First-principles data

| Compound | Space group | System | Theory | Volume [Å3/atom] | experimental value |
|---|---|---|---|---|---|
| RhCu4Al5 | C2/m | - | GGA-PBEsol | 13.8 | - |
| Cu₂CdO₄ | I4₁/a | biaxial ε∥ = +3%, (001) plane | MACE-MPA-0 (machine-learned potential) | 11.7 | - |
| LaBiO₂Te | P2₁/m | - | optPBE-vdW | 23.8 | - |
| NiPt₆In | P4/mmm | biaxial ε∥ = -1%, (100) plane | MACE-MPA-0 (machine-learned potential) | 15.5 | - |
| AlHf₂NbO₈ | I-4m2 | - | GGA-PBEsol | 12.0 | - |
| Ag4In3 | I4/mmm | - | SOGGA | 19.1 | - |
| Rb₄HfS₄ | I-42m | under an applied pressure of 1 GPa | r²SCAN | 39.3 | - |
| Sc2Cu6Ge | C2/m | +3% uniaxial strain along [100] | GGA-PBEsol | 14.2 | - |
| CaHfN₂ | Imma | chemically ordered, C2/m | r²SCAN | 12.8 | - |
| Cu₂Ni₃Sn₂ | C2/m | under an applied pressure of 6 GPa | vdW-DF2 | 16.9 | - |
| C₇H₁₂Cl₆N₆O₆ | C2 | under an applied pressure of 3 GPa | vdW-DF-cx | 10.2 | C7H12Cl6N6O6 (C2) at ambient pressure: volume = 12.30 Å³/atom (295 K, diffraction) |
| tetraiodomethane | I-42m | uniaxial strain ε = +1.6% along [110] | DFT-LDA | 33.0 | - |
| Ti₂MoGe₂Si₄ | C222 | - | GGA-PBEsol | 14.1 | - |
| AlB2-type VB2 | P6/mmm | -2.4% biaxial strain in the (0001) plane | GGA-PBEsol | 7.4 | unstrained VB2 (P6/mmm): volume = 7.82 Å³/atom (diffraction) |
| orthorhombic barium silicide | - | biaxial ε∥ = +1.5%, (010) plane | PET-OMAD-S+D3(BJ) (machine-learned potential) | 26.8 | unstrained BaSi2 (Pnma): volume = 29.03 Å³/atom (diffraction) |
| ScCl3 | Pmmn | - | optPBE-vdW | 26.1 | ScCl3 (R-3): volume = 26.11 Å³/atom (293 K, diffraction) |
| V2Ti4C3N3 | P3m1 | - | HSE | 9.6 | - |
| Fe2PdNi5 | Pbam | -1% biaxial strain in the (001) plane | EAM (force field) | 11.6 | - |
| NpNi₂Si₂ | I4/mmm | biaxial ε∥ = +0.75%, (110) plane | GGA-PBEsol | 14.5 | - |
| Ta₂SiSeTe | P3m1 | - | r²SCAN+D3(BJ) | 21.6 | - |
| PbHg₂ZnTe₄ | P-4m2 | - | GGA-PBEsol | 35.3 | - |
| Au₇Ge | Fm-3m | - | sX-LDA | 17.4 | - |
| scheelite-type NaO₄I | I4₁/a | biaxial ε∥ = +1%, (001) plane | GGA-PBEsol | 14.1 | unstrained NaO4I (I41/a): volume = 14.18 Å³/atom (diffraction) |
| Pb₇SnTe₈ | Fm-3m | - | r²SCAN | 34.6 | - |